With PBE+D3(BJ), we obtain for an atomically thin sheet of orthorhombic ordered WS1.5Se0.5 (Pmc21) (1-layer) (remark: doubtful) an ionisation energy of 5.72 eV. Calculations on the (11-20) surface of LiBaBi (P-6m2) (9.7 Å film) with GGA-PBEsol yield an ionisation energy of 2.80 eV. Calculations on a (110) slab of zinc-blende gallium(III) arsenide (14.2 Å slab) with r²SCAN yield an ionisation energy of 5.19 eV. Experiment gives the (110) surface of GaAs (F-43m) an ionisation energy of 5.5 eV (zinc blende, single crystal, (110) face, cleaved in UHV). With vdW-DF-cx, we obtain for a neutral Se vacancy (next to 2 Bi and 1 Sb) in a sheet of BiSbSe2Te (20-atom simulation cell) an ionisation energy of 5.15 eV. With GGA-PBEsol, we obtain for a (11-20) slab of rhombohedral ordered Hg0.4Zn0.6S0.8Se0.2 (R3m) (7.9 Å slab) an ionisation energy of 5.83 eV. With GGA-PBE, we obtain for a (11-20) slab of rhombohedral Ga2NAs (R3m) (7.2 Å slab) an ionisation energy of 4.81 eV. With HSE, we obtain for the (11-20) surface of MgGeN2 (P3m1) (6.5 Å film) an ionisation energy of 5.88 eV. With GGA-PBE, we obtain for a sheet of 1T-HfS2 (P-3m1) (3 layers) an ionisation energy of 6.35 eV. Calculations on a (11-20) slab of rhombohedral sodium niobium oxide (R3c) (8.1 Å slab) with GGA-PBE yield an ionisation energy of 7.23 eV. With GGA-PBE, we obtain for a (010) slab of orthorhombic ordered Hf0.5Zr0.5O2 (Pmmn) (5.4 Å slab) an ionisation energy of 4.83 eV. With LDA, we obtain for a (0001) slab of rhombohedral GaAlO3 (R-3) (17.7 Å slab) an ionisation energy of 7.03 eV. Calculations on an atomically thin sheet of trigonal ZrPbBr6 (P312) (2 layers thick) with LDA yield an ionisation energy of 7.12 eV. With rVV10, we obtain for a (100) slab of tetragonal lanthanum copper oxyselenide (LaCuOSe) (P4/nmm) (8.1 Å slab) an ionisation energy of 3.79 eV. Calculations on an atomically thin sheet of 2H beta-gallium(II) selenide (3 layers thick) with PBE+D3(BJ) yield an ionisation energy of 5.30 eV. Experiment gives GaSe (P-6m2) an ionisation energy of 5.4 eV (ultraviolet photoemission in ultrahigh vacuum). Calculations on a slab cut parallel to the (0001) plane of silicon nitride (Si3N4) (around 7 angstroms thick, outermost nitrogen swapped out for arsenic) with LDA yield an ionisation energy of 5.47 eV. With GGA-PBEsol, we obtain for the (10-10) surface of Sc2InAl3N6 (P31m) (4.9 Å film) an ionisation energy of 4.36 eV. With HSE06@PBE, we obtain for the (010) surface of CdHgZnTe3 (Imm2) (6.7 Å film) an ionisation energy of 5.48 eV. With RPBE, we obtain for the (11-20) surface of InGaPSb (R3m) (8.4 Å film) an ionisation energy of 4.73 eV. With r²SCAN, we obtain for a (110) slab of tetragonal ordered RbCl0.5I0.5 (P4/mmm) (5.8 Å slab) an ionisation energy of 5.60 eV. Calculations on an atomically thin sheet of rhombohedral BiSbSeTe2 (R3m) (2 layers thick) with LDA (remark: doubtful) yield an ionisation energy of 5.14 eV. Calculations on the (110) surface of KH (Fm-3m) (4.0 Å film) with rev-vdW-DF2 yield an ionisation energy of 3.63 eV. Calculations on a sheet of CdH2O2 (P-3m1) (1 layer) with HSE06@PBE yield an ionisation energy of 5.72 eV. Calculations on a (100) slab of monoclinic zinc metasilicate (ZnSiO3) (C2/m) (11.8 Å slab) with r²SCAN yield an ionisation energy of 6.64 eV. Calculations on an atomically thin sheet of tetragonal Sn3MgO4 (I4mm) (1-layer) with HSE06@PBE (remark: doubtful) yield an ionisation energy of 5.19 eV. Calculations on a (110) slab of orthorhombic tantala (Ta2O5) (Cmmm) (7.3 Å slab) with GGA-PBEsol yield an ionisation energy of 6.66 eV. With HSE06@PBE, we obtain for a (10-10) slab of wurtzite magnesium telluride (P63mc) (8.0 Å slab) an ionisation energy of 6.33 eV. Calculations on an atomically thin sheet of 1T-hafnium diselenide (P-3m1) (4 layers thick) with GGA-PBE yield an ionisation energy of 5.45 eV. With r²SCAN, we obtain for an atomically thin sheet of monoclinic ordered HfSSe0.5Te0.5 (Pm) (1-layer) an ionisation energy of 5.17 eV. With GGA-PBE, we obtain for a (110) slab of cubic lithium arsenide (Li3As) (Fm-3m) (15.2 Å slab) an ionisation energy of 3.94 eV. With r²SCAN, we obtain for a (010) slab of orthorhombic Ga3PAs2 (Imm2) (12.0 Å slab) an ionisation energy of 5.30 eV. With LDA, we obtain for a (10-11) slab of CaAl2Si2-type Cd2BaAs2 (6.9 Å slab) an ionisation energy of 4.27 eV. Calculations on the (010) surface of In3PSb2 (Imm2) (6.7 Å film) with HSE06+D3(BJ) yield an ionisation energy of 5.17 eV.